Computed values

Within r2SCAN, Ta3NbCN3 (space group Cm) (at 3 GPa) is found to have a density of states within about 0.2 eV of the Fermi energy of 0.269 states/eV per atom. Within PBE, rhombohedral Sb (space group R-3m) (+2.4% biaxial strain in the (0001) plane) (remark: doubtful) is found to have a density of states within about 0.2 eV of the Fermi energy of 0.062 states/eV per atom. NiCu2Co (space group Cmmm) (at the lattice parameters of CoPt2Ni) was studied in PBE, where its density of states within about 0.2 eV of the Fermi energy equals 1.507 states/eV per atom, its mean Fermi velocity ⟨vF⟩ equals 1.973 10⁵ m/s, its spin polarization near the Fermi level equals -75.99 %, its highest spin moment of any atom equals 1.805 μ_B, its unscreened plasma energy averaged over polarisation directions equals 5.237 eV and its direction-averaged ρλ equals 7.650 10⁻¹⁶ Ω m². GeSiP2 (space group Cm) (+1.5% equibiaxial strain in (010)) was studied in PBEsol, where its density of states within about 0.2 eV of the Fermi energy equals 0.199 states/eV per atom, its mean Fermi velocity ⟨vF⟩ equals 12.87 10⁵ m/s, its E_strain equals 4.734 meV per atom and its average in-plane stress (tensile positive) equals 3.072 GPa. TaCoSe2Te2 (space group P-6m2) was studied in rVV10, where its density of states within about 0.2 eV of the Fermi energy equals 0.801 states/eV per atom. Cr2TiNbN2 (space group P4mm) was studied in RPBE (remark: doubtful: the average over energy may be far from the value at the Fermi level itself, and can even change the other way), where its density of states within about 0.2 eV of the Fermi energy equals 0.405 states/eV per atom. CoB (space group Pnma) (P = 5 GPa) was studied in PBE (remark: doubtful), where its density of states within about 0.2 eV of the Fermi energy equals 0.181 states/eV per atom. Within PBEsol, an atomically thin sheet of MoTaSeTe3 is found to have a density of states within about 0.2 eV of the Fermi energy of 0.813 states/eV per atom. Within LAK, Zn2LaBaGe2 (space group P-6m2) is found to have a density of states within about 0.2 eV of the Fermi energy of 0.379 states/eV per atom. VTi4N5 (space group R-3m) (+2.25% equibiaxial strain in (11-20)) was studied in SCAN, where its density of states within about 0.2 eV of the Fermi energy equals 0.479 states/eV per atom. In4AsSb3 (space group Cmmm) was studied in PBEsol, where its density of states within about 0.2 eV of the Fermi energy equals 0.524 states/eV per atom. MoTiN2 (space group P6_3/mmc) (+2% (0001) biaxial strain, out-of-plane dimension fixed) was studied in PBE, where its density of states within about 0.2 eV of the Fermi energy equals 0.626 states/eV per atom. Measurements on unstrained PdCo (phase not stated) find an ordered moment of 2 μB (for Co, neutron diffraction). Within PBEsol, PdCo (space group P-6m2) (uniaxially strained by +2.4% along [11-20]) is found to have a density of states within about 0.2 eV of the Fermi energy of 1.048 states/eV per atom, a mean Fermi velocity ⟨vF⟩ of 3.239 10⁵ m/s, a spin polarization near the Fermi level of -73.81 %, a highest spin moment of any atom of 1.919 μ_B, an E_strain of 4.950 meV per atom and a uniaxial stress (tension positive) of 4.939 GPa. Within LDA, MoNb (space group Imma) is found to have a density of states within about 0.2 eV of the Fermi energy of 0.613 states/eV per atom and a mean Fermi velocity ⟨vF⟩ of 6.786 10⁵ m/s. Within PBE+D3(BJ), SnS2 (space group P6_3/mmc) (remark: doubtful) is found to have a density of states within about 0.2 eV of the Fermi energy of 0.135 states/eV per atom. Within LDA, Al is found to have a density of states within about 0.2 eV of the Fermi energy of 0.385 states/eV per atom and a mean Fermi velocity ⟨vF⟩ of 15.06 10⁵ m/s. Within r2SCAN, Pt3Zn2La (space group Cmmm) (uniaxially strained by +1.6% along [010]) (remark: doubtful: the k-mesh, or the interpolation on it, may be too coarse) is found to have a density of states within about 0.2 eV of the Fermi energy of 0.488 states/eV per atom. Within PBEsol, Cu3Pt3Co (space group Imm2) (+2.25% (001) biaxial strain, out-of-plane dimension fixed) is found to have a density of states within about 0.2 eV of the Fermi energy of 1.219 states/eV per atom, a spin polarization near the Fermi level of -42.37 %, a highest spin moment of any atom of 1.787 μ_B, an E_strain of 17.27 meV per atom and an average in-plane stress (tensile positive) of 9.223 GPa. Within PBE, α-Ca (uniaxially strained by -3% along [001]) is found to have a density of states within about 0.2 eV of the Fermi energy of 1.301 states/eV per atom, an E_strain of 0.723 meV per atom and a uniaxial stress (tension positive) of -0.183 GPa. Within PBE, a sheet of NbMoSe4 (+1.5% biaxial strain in its plane) is found to have a density of states within about 0.2 eV of the Fermi energy of 0.590 states/eV per atom, an E_strain of 4.917 meV per atom and a mean in-plane stress (σxx + σyy)/2 (negative in compression) of 1.671 N/m. An atomically thin sheet of FeI2 was studied in LDA, where its density of states within about 0.2 eV of the Fermi energy equals 1.388 states/eV per atom, its spin polarization near the Fermi level equals -99.81 % and its highest spin moment of any atom equals 3.415 μ_B. Within PBE, CaMnBi2 (space group I-4m2) (+4.5% uniaxial strain along [100], other dimensions held) (remark: doubtful) is found to have a density of states within about 0.2 eV of the Fermi energy of 0.244 states/eV per atom. WTaS4 (space group P-6m2) was studied in LDA, where its density of states within about 0.2 eV of the Fermi energy equals 0.393 states/eV per atom. Within PBE, VTaO4 (space group Cmmm) (on the lattice of CrTaO4) is found to have a density of states within about 0.2 eV of the Fermi energy of 0.605 states/eV per atom, a spin polarization near the Fermi level of 96.25 %, a VRH shear modulus G of 87.01 GPa, an E_Hill of 231.2 GPa, a highest spin moment of any atom of 1.766 μ_B and an isotropic Poisson ratio (VRH) of 0.329. Within revPBE, an atomically thin sheet of CrCoS2Br2 is found to have a density of states within about 0.2 eV of the Fermi energy of 0.239 states/eV per atom, a spin polarization near the Fermi level of 30.72 % and a highest spin moment of any atom of 3.038 μ_B. Within PBEsol, SrZrCo4Ge4 (space group C2/m) (+0.75% biaxial strain in the (010) plane) is found to have a density of states within about 0.2 eV of the Fermi energy of 0.661 states/eV per atom, an E_strain of 1.086 meV per atom and an average in-plane stress (tensile positive) of 1.625 GPa. Within LDA, Zr5C2O3 (space group R-3m) (at the lattice parameters of Zr5C2N3) is found to have a density of states within about 0.2 eV of the Fermi energy of 0.403 states/eV per atom. RbCs (space group P4/mmm) (+3% (100) biaxial strain, out-of-plane dimension fixed) was studied in PW91, where its density of states within about 0.2 eV of the Fermi energy equals 1.000 states/eV per atom, its mean Fermi velocity ⟨vF⟩ equals 4.632 10⁵ m/s, its E_strain equals 2.763 meV per atom and its average in-plane stress (tensile positive) equals 0.156 GPa. Within PBE+D2, InCuSe2 (space group R3m) (-2.25% equibiaxial strain in (10-10)) is found to have a density of states within about 0.2 eV of the Fermi energy of 0.132 states/eV per atom. When TiC (Fm-3m) is measured, the shear modulus is 184 GPa, the Young's modulus is 470 GPa (fcc), the C11 is 513 GPa (single crystal, 298 K), the C12 is 113 GPa and the C44 is 178 GPa (single crystal, 298 K). rock-salt TiC (space group Fm-3m) was studied in PBE, where its density of states within about 0.2 eV of the Fermi energy equals 0.148 states/eV per atom, its VRH shear modulus G equals 184.2 GPa, its E_Hill equals 446.3 GPa, its elastic stiffness coefficient c11 equals 520.4 GPa, its elastic stiffness coefficient c12 equals 126.3 GPa and its elastic stiffness coefficient c44 equals 176.1 GPa. Within PBE, Al3In3Ag2Co2 (space group Pm) (remark: doubtful) is found to have a density of states within about 0.2 eV of the Fermi energy of 0.331 states/eV per atom. Within PBEsol, AlGeSiO6 (space group P2) (+1.6% equibiaxial strain in (001)) is found to have a density of states within about 0.2 eV of the Fermi energy of 0.744 states/eV per atom.